Calculated properties

Task: estimate the PBEsol result for TaWC$_{2}$ [P$\bar{6}$m2, no. 187].
Answer: ρ$_{ph}$(300 K) in the ab plane 22.02 μΩ cm, c-axis resistivity due to electron-phonon scattering at 300 K 148.3 μΩ cm, e-ph coupling constant 0.552 and electron mean free path at 300 K 4.808 nm

Q: What does PBEsol give for MoSi2-type Ti$_{2}$Pd?
A: The ρ$_{ph}$(300 K) in the ab plane is 13.85 μΩ cm, the c-axis resistivity due to electron-phonon scattering at 300 K is 18.00 μΩ cm, the e-ph coupling constant is 0.284 and the electron mean free path at 300 K is 7.991 nm.

Task: estimate the PBEsol result for 211 MAX phase Ti$_{2}$AlC (-1% biaxial strain parallel to (0001)).
Answer: ρ$_{ph}$(300 K) in the ab plane 8.336 μΩ cm, c-axis resistivity due to electron-phonon scattering at 300 K 33.35 μΩ cm, e-ph coupling constant 0.154 and electron mean free path at 300 K 15.94 nm
In the lab, unstrained Ti2AlC (P63/mmc) shows a resistivity of 23 μΩ cm (300 K) and a resistivity of 22.6 μΩ cm (298 K, electrical conductivity).

Task: estimate the PBEsol result for NbGa3 [I4/mmm] (on the lattice of NbAl3).
Answer: ρ$_{ph}$(300 K) in the ab plane 24.30 μΩ cm, c-axis resistivity due to electron-phonon scattering at 300 K 25.65 μΩ cm, e-ph coupling constant 0.114 and electron mean free path at 300 K 24.04 nm

Task: estimate the PBEsol result for shandite-type Ni3Sn2S2 [R-3m] (+1.5% biaxial strain in the (0001) plane).
Answer: ρ$_{ph}$(300 K) in the ab plane 39.64 μΩ cm, c-axis resistivity due to electron-phonon scattering at 300 K 85.93 μΩ cm, e-ph coupling constant 0.411 and electron mean free path at 300 K 5.861 nm
As measured, unstrained Ni3Sn2S2 (R-3m) has a resistivity of 40 μΩ cm (polycrystal, 98% dense, 300 K, Linseis LSR3-800).

Task: estimate the r2SCAN result for hcp Mg (-1.5% biaxial strain parallel to (0001)).
Answer: ρ$_{ph}$(300 K) in the ab plane 4.380 μΩ cm, c-axis resistivity due to electron-phonon scattering at 300 K 3.334 μΩ cm, e-ph coupling constant 0.219 and electron mean free path at 300 K 28.19 nm
Measurements on unstrained Mg (P63/mmc) find a resistivity of 4.55 μΩ cm (single crystal, in the basal plane, 298 K) and a resistivity of 3.94 μΩ cm (single crystal, along c, 300 K). Measurements on unstrained Mg (hcp, P63/mmc) find an electron–phonon coupling constant of 0.29 (tunnelling, proximity tunnel effect).

Task: estimate the PBEsol result for NiCuSn$_{2}$ [P$\bar{3}$m1, no. 164] (fixed AuCuSn$_{2}$ cell).
Answer: ρ$_{ph}$(300 K) in the ab plane 10.71 μΩ cm, c-axis resistivity due to electron-phonon scattering at 300 K 22.05 μΩ cm, e-ph coupling constant 0.435 and electron mean free path at 300 K 8.332 nm

Task: estimate the r2SCAN result for TaNbCN [P3m1, no. 156] (fixed TaMoCN cell).
Answer: ρ$_{ph}$(300 K) in the ab plane 23.54 μΩ cm, c-axis resistivity due to electron-phonon scattering at 300 K 51.25 μΩ cm, e-ph coupling constant 0.658 and electron mean free path at 300 K 3.477 nm